Simulation summary

tetragonal nickel thallium arsenide (Ni5TlAs) [P4/mmm, No. 123]; DFT-r2SCAN; density 10.37 g/cm³; mean distance to the nearest neighbour 2.413 Å; lattice constant a 3.752 Å; lattice constant c 6.517 Å; mean distance from the Tl site to its 12 nearest neighbours 2.663 Å
trigonal strontium iridium platinum oxide (Sr2IrPtO6) [P-3m1, No. 164]; DFT-PBEsol; density 7.907 g/cm³; mean distance to the nearest neighbour 2.150 Å; lattice constant a 5.356 Å; lattice constant c 5.567 Å; mean distance from the Sr site to its 6 nearest neighbours 2.679 Å
MnWP2 [P63/mmc]; DFT-PBEsol; density 9.472 g/cm³; mean distance to the nearest neighbour 2.334 Å; lattice constant a 3.209 Å; lattice constant c 11.82 Å; mean distance from the P site to its 6 nearest neighbours 2.372 Å
GaAl2Sb3 [P3m1], P3m1 order with 17% unlike pairs; DFT-HSE06; density 4.636 g/cm³; mean distance to the nearest neighbour 2.664 Å; lattice constant a 4.342 Å; lattice constant c 21.46 Å
CaRu4Sb12 [Im-3]; DFT-PBEsol; density 7.934 g/cm³; mean distance to the nearest neighbour 2.661 Å; lattice constant a 9.274 Å; mean distance from the Ru site to its 6 nearest neighbours 2.609 Å
tetragonal WNi7 intermetallic [I4/mmm, No. 139]; DFT-r2SCAN; density 11.16 g/cm³; mean distance to the nearest neighbour 2.464 Å; lattice constant a 3.563 Å; lattice constant c 13.94 Å; mean distance from the Ni site to its 12 nearest neighbours 2.500 Å
Mn2PdAl3 [P4/mmm], spins alternating (110) planes; DFT-PBEsol; density 6.212 g/cm³; mean distance to the nearest neighbour 2.578 Å
monoclinic Zn4Cd2Mg6Te3Se9 [Pm, No. 6]; DFT-PBEsol; density 4.460 g/cm³; mean distance to the nearest neighbour 2.550 Å; lattice constant a 7.299 Å; lattice constant b 4.227 Å; lattice constant c 20.96 Å; β of the conventional cell 96.56 °
BaAl2TiO6 [R-3]; DFT-HSE06; density 4.159 g/cm³; mean distance to the nearest neighbour 1.965 Å; lattice constant a 4.971 Å; lattice constant c 18.76 Å; mean distance from the Ti site to its 6 nearest neighbours 1.959 Å
trigonal ordered GaP0.5As0.5 [P3m1, No. 156]; DFT-r2SCAN; density 4.747 g/cm³; mean distance to the nearest neighbour 2.392 Å; lattice constant a 3.917 Å; lattice constant c 12.92 Å; mean distance from the Ga site to its 4 nearest neighbours 2.407 Å
Cs2NiTe2 [C2/m]; DFT-PBEsol; density 5.432 g/cm³; mean distance to the nearest neighbour 3.024 Å; lattice constant a 11.79 Å; lattice constant b 8.184 Å; lattice constant c 3.878 Å; β of the conventional cell 108.7 °
SnCd6Se5Te2 [R3m]; DFT-HSE06; density 5.396 g/cm³; mean distance to the nearest neighbour 2.725 Å; lattice constant a 4.404 Å; lattice constant c 79.32 Å; mean distance from the Sn site to its 4 nearest neighbours 3.039 Å
IrSb [P63mc]; DFT-r2SCAN; density 10.50 g/cm³; mean distance to the nearest neighbour 2.533 Å; lattice constant a 3.919 Å; lattice constant c 7.467 Å; shortest distance from Ir to another atom 2.533 Å
tetragonal Y2Mn3CoGa4 intermetallic [P-4m2, No. 115]; DFT-r2SCAN (remark: not the ground state); density 6.302 g/cm³; mean distance to the nearest neighbour 2.629 Å; lattice constant a 4.000 Å; lattice constant c 11.21 Å; mean distance from the Ga site to its 5 nearest neighbours 2.525 Å
orthorhombic uranium ruthenium boride (URuB4) [Cmmm, No. 65]; DFT-PBEsol; density 10.77 g/cm³; mean distance to the nearest neighbour 1.964 Å; lattice constant a 7.267 Å; lattice constant b 9.336 Å; lattice constant c 3.476 Å; mean distance from the Ru site to its 10 nearest neighbours 2.317 Å
tetragonal Ni3CoPd2Ru2Mn4 [I4mm, No. 107]; DFT-PBEsol; density 9.702 g/cm³; mean distance to the nearest neighbour 2.524 Å; lattice constant a 3.780 Å; lattice constant c 20.84 Å; mean distance from the Ru site to its 13 nearest neighbours 2.692 Å
orthorhombic ordered Mg0.75Hg0.25S [Pmm2, No. 25]; DFT-HSE06; density 3.564 g/cm³; mean distance to the nearest neighbour 2.460 Å; lattice constant a 4.059 Å; lattice constant b 8.092 Å; lattice constant c 5.699 Å; mean distance from the Mg site to its 4 nearest neighbours 2.451 Å
Co3Cu3C2 [R32]; DFT-PBEsol; density 8.245 g/cm³; mean distance to the nearest neighbour 1.871 Å; lattice constant a 4.568 Å; lattice constant c 13.09 Å; mean distance from the Co site to its 2 nearest neighbours 1.807 Å
Ir3NiSi2 [Fmmm]; DFT-r2SCAN; density 13.41 g/cm³; mean distance to the nearest neighbour 2.387 Å; lattice constant a 7.805 Å; lattice constant b 7.880 Å; lattice constant c 11.14 Å
Fe4PtCo3 [C2/m]; DFT-PBEsol; density 10.76 g/cm³; mean distance to the nearest neighbour 2.447 Å; lattice constant a 7.928 Å; lattice constant b 3.616 Å; lattice constant c 7.197 Å; β of the conventional cell 117.0 °
B2 IrHf; DFT-r2SCAN; density 17.72 g/cm³; mean distance to the nearest neighbour 2.826 Å; lattice constant a 3.263 Å; mean distance from the Hf site to its 8 nearest neighbours 2.826 Å; vs measured: a = 3.21 Å (CsCl type)
orthorhombic magnesium yttrium selenide (MgY2Se4) [Fmm2, No. 42]; DFT-PBEsol (remark: doubtful: a label or description may not fit the structure that was computed); density 4.851 g/cm³; mean distance to the nearest neighbour 2.729 Å
AlGa3Sn4Se4 [Pm]; r2SCAN+rVV10; density 5.062 g/cm³; mean distance to the nearest neighbour 2.559 Å; lattice constant a 7.112 Å; lattice constant b 4.049 Å; lattice constant c 11.94 Å; β of the conventional cell 101.5 °
rhombohedral indium sulfide (In2S3) [R-3c, No. 167]; DFT-r2SCAN; density 4.850 g/cm³; mean distance to the nearest neighbour 2.568 Å; lattice constant a 6.602 Å; lattice constant c 17.73 Å; mean distance from the In site to its 6 nearest neighbours 2.640 Å; vs measured: a = 6.561, c = 17.57 Å (diffraction); In2S3 (β, I41/amd): density 4.63 g/cm³ (300 K)
trigonal Rh4NiCu5 intermetallic [P3m1, No. 156]; DFT-PBEsol; density 10.58 g/cm³; mean distance to the nearest neighbour 2.549 Å; lattice constant a 2.608 Å; lattice constant c 20.99 Å; mean distance from the Rh site to its 12 nearest neighbours 2.615 Å
HfTi2Pt4Sb4 [C2]; DFT-HSE06; density 10.81 g/cm³; mean distance to the nearest neighbour 2.626 Å
spinel Co2MgO4; DFT-r2SCAN; density 5.181 g/cm³; mean distance to the nearest neighbour 1.920 Å; lattice constant a 8.086 Å; mean distance from the Co site to its 6 nearest neighbours 1.916 Å; vs measured: a = 8.11 Å (spinel)
trigonal ZrAs2O6F2 [P-3m1, No. 164]; r2SCAN+D3(BJ); density 3.894 g/cm³; mean distance to the nearest neighbour 1.705 Å; lattice constant a 5.711 Å; mean distance from the As site to its 4 nearest neighbours 1.672 Å
rhombohedral Ag4Al intermetallic [R-3m, No. 166]; DFT-PBEsol; density 9.268 g/cm³; mean distance to the nearest neighbour 2.790 Å; lattice constant a 2.887 Å; lattice constant c 34.14 Å; mean distance from the Al site to its 12 nearest neighbours 2.813 Å
orthorhombic titanium vanadium chromium nitride (TiV2CrN4) [Cmmm, No. 65]; DFT-PBEsol (remark: doubtful); density 6.185 g/cm³; mean distance to the nearest neighbour 2.041 Å
tetragonal vanadium molybdenum silicide (V2MoSi2) [P4/mbm, No. 127]; DFT-r2SCAN; density 6.294 g/cm³; mean distance to the nearest neighbour 2.432 Å; lattice constant a 6.436 Å; lattice constant c 3.236 Å; mean distance from the V site to its 6 nearest neighbours 2.497 Å
tetragonal sodium silver zinc fluoride (NaAgZn2F6) [P4/mmm, No. 123]; DFT-HSE06; density 4.779 g/cm³; mean distance to the nearest neighbour 2.177 Å; lattice constant a 4.025 Å; lattice constant c 8.056 Å; mean distance from the Na site to its 12 nearest neighbours 2.833 Å